Q: What does r²SCAN+rVV10 give for WSbO5 (P1, no. 1)?
A: The volume is 12.5 Å³/atom.

Task: estimate the r²SCAN+rVV10 result for K7P3 (P63/mmc, no. 194) (no spin).
Answer: volume 31.8 Å³/atom

Q: What does r2SCAN meta-GGA give for TiNiGe (P3m1, no. 156)?
A: The volume is 14.5 Å³/atom.

Task: estimate the HSE06 hybrid DFT result for BaV2O2F8 (P-1).
Answer: volume 24.1 Å³/atom

Task: estimate the r²SCAN+U+rVV10 result for Mn(O2)(OH)2·4H2O (C2/c, no. 15).
Answer: volume 8.2 Å³/atom

Q: What does r2SCAN meta-GGA give for Na3AlF6 (P21/c, no. 14)?
A: The volume is 11.5 Å³/atom.
Measurements on it find a volume of 11.75 Å³/atom (diffraction).

Task: estimate the r2SCAN meta-GGA result for Li3O (P21/m, no. 11).
Answer: volume 11.6 Å³/atom

Q: What does r²SCAN+rVV10 give for LuMgTiH7 (C2/m)?
A: The volume is 8.7 Å³/atom.